Simulation summary

When trigonal SnPt3Sc2 (P-3m1) is calculated with r2SCAN+SOC (remark: doubtful: it includes the strain energy of another functional's geometry), the enthalpy of formation is -1.04 eV per atom.

When a (100) film of Ti2RuSi2 (about 9 Å thick (on the ordered crystal's own axes), with Hf for the outermost Ti) is calculated with HSE06, the average DOS within approximately ±0.2 eV of the Fermi level is 0.395 states/eV per atom.

When monoclinic ZrHf2Sc3N6 (C2/m) is calculated with r2SCAN, the lattice parameter along the a axis is 5.537 angstrom, the b is 9.588 angstrom, the unit-cell parameter c is 5.538 angstrom, the ρ is 7.993 g/cm³, the nearest-neighbor distance averaged over all atoms is 2.245 angstrom and the β (conventional cell) is 109.5 °.

We ran MS-B86bl on a neutral Si vacancy (site 2 of 4) in NbW3Si8 (P4/mmm) (48-atom cell, from the pure elements) (remark: doubtful: it includes the strain energy of another functional's geometry) and found that its E_f is 2.83 eV.

When trigonal SnFe2Ba3O9 (P-3m1) is calculated with r2SCAN, the cell volume per atom is 12.9 Å³/atom.

We ran HSE06 on a neutral Br vacancy (V_Br) in cubic ordered FrCl0.25Br0.75 (Pm-3m) (32 atoms/cell) and found that its computed maximum bandgap in the neighbourhood of the Fermi energy is 4.122 eV, its computed energy of the lowest unoccupied state relative to the highest occupied state is 0.148 eV, its M_tot per cell is 1 μB and its largest atomic spin magnetic moment is 0.011 μB.

When the (0 1 0) face of triclinic GaCsCl3 (P-1) (13.3 Å thick) is calculated with HSE06, the computed Eg (direct) is 5.047 eV.

We ran HSE06 on the (0 1 0) face of monoclinic Zn2SrK2S4 (C2/m) (4.0 Å thick) and found that its surface energy per unit area is 0.33 J/m².

We ran r2SCAN on Pt-site Sn (Sn_Pt) in orthorhombic PtHfSi (Pnma) (site fraction 1/8) and found that its substitutional energy is 4.15 eV.

When cubic CaH2 (Fm-3m) is calculated with PBEsol+D3, the cell volume per atom is 12.6 Å³/atom. In experiments on CaH2 (Pnma), the volume is 12.23 Å³/atom (293 K, diffraction).

We ran PBEsol on tetragonal In6Pt4Ba (I-42m) and found that its C33 is 186.6 GPa, its C44 is 51.07 GPa, its Poisson's ratio from the Hill-averaged bulk and shear moduli is 0.286, its longitudinal acoustic velocity (polycrystalline average) is 3.962 km s⁻¹, its transverse sound velocity vt of the polycrystalline aggregate is 2.168 km s⁻¹ and its Debye temperature from elastic constants is 254.9 K.

We ran HSE06 on a neutral Nb vacancy (V_Nb) (site 4 of 5) in tetragonal AlNb14Ti (P4/mmm) (32-atom host supercell, chemical potentials taken from the elemental phases) (remark: doubtful: it includes the strain energy of another functional's geometry) and found that its E_f is 2.04 eV.

When monoclinic AlW6Nb (C2/m) is calculated with PBEsol, the average DOS within approximately ±0.4 eV of the Fermi level is 0.635 states/eV per atom.

When Au-site Pt (Pt_Au) in hexagonal Au2Nb (P6/mmm) (5.56% Pt doping) is calculated with PBEsol, the average DOS within approximately ±0.4 eV of the Fermi level is 0.329 states/eV per atom.

When the (0 0 1) face of orthorhombic ordered Zr0.4Ti0.6C (Immm) (7.9 Å thick) is calculated with HSE06, the computed band-gap energy is 0.00 eV.

We ran SCAN on tetragonal Bi2Ca3Sr2O2 (P-4m2) and found that its cell volume per atom is 26.1 Å³/atom.

We ran vdW-DF2 on the (0 0 1) face of tetragonal TiSc4Sb5 (I4/mmm) (14.4 Å thick) and found that its average DOS within approximately ±0.2 eV of the Fermi level is 0.411 states/eV per atom.

When the (11-20) surface of Ba2NiCu (R3m) (8.6 Å film) is calculated with r2SCAN, the average DOS within approximately ±0.2 eV of the Fermi level is 0.813 states/eV per atom.

We ran r2SCAN+D3(BJ) on a neutral Sb vacancy (V_Sb) (site 3 of 5) in trigonal BiSb5Te9 (P3m1) (45 atoms/cell) and found that its mean outward NN displacement Δr around the defect is -0.029 angstrom and its max. displacement of host atoms is 0.167 angstrom.

We ran r2SCAN on the (1 1 0) face of tetragonal ordered LaSe0.8S0.2 (I4/mmm) (6.0 Å thick) and found that its electron work function is 2.57 eV.

We ran MACE-MPA-0 (machine-learned potential) on orthorhombic Zn5Pt6Mn (Cmmm) (remark: not the ground state) and found that its lowest zone-centre optic mode frequency (negative when imaginary) is 67.78 cm^-1.

When elpasolite CuNaRb2F6 is calculated with r2SCAN+SOC, the magnetic moment per atom is 0.20 μB/atom.

When vanadium-site Bi (Bi_V) in A15 CoV3 (site fraction 1/24) is calculated with LDA (remark: doubtful: it includes the strain energy of another functional's geometry), the substitutional energy is 2.09 eV.

We ran LDA on tetragonal Al2Cu2AuAgMn2 (P-4m2) (remark: doubtful) and found that its average DOS within approximately ±0.4 eV of the Fermi level is 0.373 states/eV per atom and its spin polarization ratio near the Fermi energy is -19.91 %.